Computed values

## Zr2Mo2InTe8 in Imm2, -0.5% biaxial strain in the (001) plane
DFT-PBE results
lattice constant a: 7.775 Å
lattice constant b: 8.307 Å
lattice constant c: 11.62 Å
density: 6.682 g/cm³
mean distance to the nearest neighbour: 2.764 Å
shortest distance from Mo to its first shell of neighbours: 2.697 Å

## SrCdF4 in P4/mmm
PET-MAD-S 1.6 (machine-learned potential) results
bulk modulus: 90 GPa

## BiFeO3 in R3c, no spin
DFT-PBEsol results
remark: doubtful
energy relative to the ferromagnetic start: 472.9 meV per Fe atom

## CdGeCl$_6$, ultrathin sheet
DFT-PBE results
electron affinity: 5.2 eV

## B1 MgO
DFT (r2SCAN) results
volume: 9 Å³/atom
measured: volume 9.35 Å³/atom (300 K, diffraction)

## Ti$_2$Cd in I4/mmm, at the lattice parameters of Hf$_2$Cd
DFT-PBE results
lowest optical phonon at the zone centre (negative if imaginary): 70.32 cm⁻¹

## WS$_3$ in P6/mmm
optB88-vdW results
remark: doubtful
energy relative to the P4/nmm structure: 31.58 meV/atom

## MgGeN2 in P3m1, -0.8% biaxial strain in the (0001) plane
DFT-PBEsol results
lattice constant a: 3.183 Å
lattice constant c: 5.390 Å
density: 4.386 g/cm³
mean distance to the nearest neighbour: 1.869 Å
shortest distance from Mg to its first shell of neighbours: 1.979 Å
longest distance from Mg to its first shell of neighbours: 2.146 Å
measured: unstrained MgGeN2 (Pna21): density 4.41 g/cm³ (X-ray density, X-ray powder diffraction)